First-principles data

1. half-Heusler LiAlGe: PBEsol volume per atom 18 Å³ per atom [experiment: volume 17.81 Å³/atom (293 K, diffraction)]